HSE06 run on CaSrSi (Pnma, orthorhombic) finished: mean atomic volume = 34 Å3/atom [measured: volume = 30.63 Å³/atom (diffraction)]
r2SCAN run on AuSb8Te (R-3m) finished: mean atomic volume = 28 Å3/atom